Crystal	Symmetry	System	Functional	Remark	Result	measured
CrTiCN	R3m	-3% biaxial strain parallel to (0001)	r2SCAN	-	density of electronic states g(E) within roughly 0.2 eV on either side of the Fermi level 0.478 states/eV per atom; avg. Fermi velocity vF 3.502 10⁵ m/s; spin polarization P close to the Fermi level 45.50 %	-
ScBN2	P3m1	-	SevenNet-l3i5 (machine-learned potential)	-	atomic volume 10 Å³/atom	-
Cu3AgCl4	P-43m	-	LDA	-	conduction-band effective mass 0.24 m0	-
gallium(III) arsenide	-	-	PBE	doubtful: the gap is so narrow that the bands may be crossed or inverted	calculated direct gap Eg,dir 0.054 eV	band gap = 1.42 eV (zincblende, 300 K, spectroscopic ellipsometry)
In5P4As	I-4m2	-1.5% biaxial strain in the (001) plane	PBE	doubtful: the gap is so narrow that the bands may be inverted	harmonic average of the effective mass of holes over crystal directions 0.057 m0	-
InAlPAs	Pm	ε_[010] = +1.5%, uniaxial	r2SCAN	-	longest center-to-vertex distance in the P coordination polyhedron 2.576 Å; avg. transverse strain εT -0.395 %	-
ThCr2Si2-type KNi2Se2	-	at 1.5 gigapascals	r2SCAN	-	atomic volume 19 Å³/atom	KNi2Se2 (I4/mmm) at ambient pressure: volume = 20.49 Å³/atom (diffraction)
HfTiSi2O8	Immm	-	B3LYP	-	calculated Eg 3.3 eV	-
Rb2MnFe3F10	P-1	-	r2SCAN	-	highest spin moment of any atom 4.610 μB	-
Fe3AsO7	R3m	-	PBE	-	total magnetic moment per atom 1.4 μB per atom	-
PbGe2SiO8	P3m1	-	AM05	-	atomic volume 23 Å³/atom	-
wurtzite copper(I) hydride	-	+2% biaxial strain parallel to (10-10)	CHGNet 0.3.0 (machine-learned potential)	-	atomic volume 8 Å³/atom	unstrained CuH (P63mc): volume = 8.36 Å³/atom (diffraction)
potassium hexachlorostannate(IV)	P21/c	+0.8% biaxial strain parallel to (010)	PBEsol	-	conduction-band effective mass 0.74 m0	-
Cs4HfSnCl12	R-3m	-	PBE	doubtful: it includes the strain energy of another functional's geometry	formation energy from the elements -1.8 eV atom⁻¹	-
DyFePd4	P-6m2	-	PBEsol	-	ρ_calc 10.50 g/cc; mean nearest-neighbour (NN) spacing 2.674 Å; lattice parameter a 5.251 Å; length of lattice vector c 4.263 Å; average distance from the Pd site to its first coordination shell 2.622 Å	-
silicon dioxide	C2	strained +2.4% in shear between [100] and [010]	PBEsol	-	elastic strain energy 0.431 meV/atom; τ_shear 0.336 GPa	-
BST50	P4/mmm	+1.5% biaxial strain parallel to (100)	PBEsol	-	elastic strain energy 5.789 meV/atom; mean biaxial stress (tension positive) 5.055 GPa	-
ordered MgTe0.25Se0.75	P-43m	-	PBEsol+D3	-	compression modulus 49 GPa	-
FeNbS4	P-6m2	-	LDA	-	atomic volume 17 Å³/atom	-
ordered Mg0.25Zn0.75O	I-42m	+2.4% biaxial strain parallel to (001)	PBEsol	-	out-of-plane strain normal to (001) -3.928 %	-
Zr2Si3C5	P3m1	-	r2SCAN	-	formation energy from the elements -0.2 eV atom⁻¹	-
ScPb2TaO6	Amm2	-	PBE	-	atomic volume 14 Å³/atom	-
In2AgCu	P-6m2	-	PET-OMat-S (machine-learned potential)	-	formation energy from the elements 0.1 eV atom⁻¹	-
ordered Hf0.125Ti0.875Si	Pmmm	-	LAK	-	density of electronic states g(E) within roughly 0.4 eV on either side of the Fermi level 0.509 states/eV per atom	-
iron	I4/mmm	uniaxially strained by +2.4% along [001], zero transverse strain	PBE	doubtful	elastic strain energy 4.495 meV/atom	-
RhCu	Pmma	ε_[010] = +2.4%, uniaxial	PBEsol	-	density of electronic states g(E) within roughly 0.2 eV on either side of the Fermi level 1.343 states/eV per atom; avg. Fermi velocity vF 2.470 10⁵ m/s; spin polarization P close to the Fermi level -12.10 %; highest spin moment of any atom 0.639 μB	-
InAlN2	P-4m2	-	PBEsol	-	calculated direct gap Eg,dir 1.108 eV	Al0.5In0.5N (alloy, wurtzite, P63mc): optical gap = 2.56 eV (film, sputtered on sapphire, degenerate n-type 10^20-10^21 cm-3, Burstein-Moss shifted)
dolomite CaMgC2O6	-	(0001) biaxial strain, ε∥ = -3.6%, ε⊥ = 0	PET-OMAD-S (machine-learned potential)	-	elastic strain energy 25.26 meV/atom; mean biaxial stress (tension positive) -11.53 GPa	-
BaSrHf2O6	Fm-3m	-	PBE	doubtful: it includes the strain energy of another functional's geometry	E − E(P4/mmm order, 33% unlike pairs) 4.037 meV/atom	-
BaHfInSi2	Cmmm	-	PET-OMat-S (machine-learned potential)	-	atomic volume 25 Å³/atom	-
niobium metal	-	-1% biaxial strain parallel to (001)	SevenNet-l3i5 (machine-learned potential)	-	atomic volume 18 Å³/atom	unstrained Nb (Im-3m): volume = 18.07 Å³/atom (diffraction)
GaAlNSb	P3m1	-	PET-OMat-S (machine-learned potential)	-	atomic volume 19 Å³/atom	-